Simulation summary

According to r2SCAN with the gap of HSE06, with independent particles, DySb2AsSe5S [P21/m] has a film k at 365 nm of 2.47 and an index of refraction of the film at 365 nm of 3.84.

According to hybrid DFT (HSE06), SrCdSi [F-43m] has a calculated minimum direct energy gap of 0.98 eV.

According to r2SCAN+rVV10, NaNbTe2 [P63/mmc] has an enthalpy of formation of -0.75 eV atom⁻¹.

At the DFT (r2SCAN) level, HfZr2O [Pnna] shows a r2SCAN electron-phonon resistivity at room temperature in the lowest-resistivity direction of 21.39 uOhm cm.

At the DFT (r2SCAN) level, CsFe2Te2 [Cmmm] shows a modulus of rigidity of 18 GPa and a tensile modulus of 45 GPa.

According to DFT (r2SCAN), MgAgP [P-43m] has a density of 4.99 g cm⁻³, a decomposition energy (negative if stable) of 154 meV/atom and an E_coh of 2.98 eV atom⁻¹.

At the DFT (r2SCAN) level, ErZr2TaRu4 [P4/mmm] shows an atomic volume of 17.2 A^3/atom.

At the r2SCAN+U level, HoNbO3 [Pca21] shows a density of 8.07 g cm⁻³ and a decomposition energy (negative if stable) of -46 meV/atom.

At the DFT (r2SCAN) level, the (113) surface plane of TiNi11Be8 [P4/mmm] (ISPIN = 1) shows a work function Φ of 4.73 eV.

At the DFT (r2SCAN) level, SrNi12B6 [R-3m] shows a density of 7.39 g cm⁻³, a decomposition energy (negative if stable) of -55 meV/atom, an E_coh of 5.34 eV atom⁻¹ and a D(EF) of 0.47 per eV per atom.

At the r2SCAN+U level, MgMoO4 [P-1] shows a calculated VBM–CBM gap of 4.52 eV. In the lab, MgMoO4 (C2/m) shows a band gap of 4.97 eV (single crystal, optical absorption edge).

At the DFT (r2SCAN) level, MnIr8 [I4/mmm] shows a largest atom-resolved magnetic moment of 3.32 μ_B, a Js of 0.11 T, an unsigned degree of spin polarisation at EF of 5 % and a magnetic energy difference ΔE = E_other − EFM (lowest-energy other order) of 187 meV per magnetic atom.

According to DFT (r2SCAN), BaAgHSe [P4/nmm] has a modulus of rigidity of 22 GPa and a tensile modulus of 57 GPa.

At the DD-r2SCANH level, NaScTi2O6 [P21/m] shows a DD-r²SCANH Eg(min. direct) − Eg(fundamental) of 0.00 eV.

At the DFT (LDA) level, ThIrSn [P-62m] shows a bulk modulus of 155 GPa.

According to r2SCAN with the gap of HSE06, with independent particles, Hf4Ni4GaGe2Sb [I-42m] has a film k at 365 nm of 2.48 and an index of refraction of the film at 365 nm of 4.25.